DFT results

[HISS] CdPbO2 (Pmm2), at 8 GPa (remark: doubtful): harmonic average of the effective mass of holes over crystal directions = 0.762 m0
[PBEsol] potassium peroxide (KO) (No. 64), +0.75% uniaxial strain along [100]: harmonic average of the effective mass of holes over crystal directions = 3.772 m0, strain energy E_s = 0.140 meV atom⁻¹, uniaxial tensile stress (negative in compression) = 0.413 GPa
[PBEsol] K2MnS2 (potassium manganese sulfide) (No. 72): harmonic average of the effective mass of holes over crystal directions = 0.949 m0, highest spin magnetic moment among all atomic sites = 4.058 Bohr magnetons; vs observed: ordered moment 2.279 μB (orthorhombic K2MnS2 type, single crystal, for Mn, 4 K, single-crystal neutron diffraction)
[r2SCAN] tI16-B2CO: harmonic average of the effective mass of holes over crystal directions = 0.665 m0
[vdW-DF-C09] Sn3PtS7Te (No. 160), +3% uniaxial strain along [0001]: harmonic average of the effective mass of holes over crystal directions = 0.933 m0
[PBEsol] rubidium iodide (RbI) (No. 160) (remark: doubtful): harmonic average of the effective mass of holes over crystal directions = 1.165 m0
[r2SCAN] arsenopyrite-type FeAsSe: harmonic average of the effective mass of holes over crystal directions = 2.037 m0
[rVV10] C8H9NOS (No. 2), at 1.5 GPa: harmonic average of the effective mass of holes over crystal directions = 2.382 m0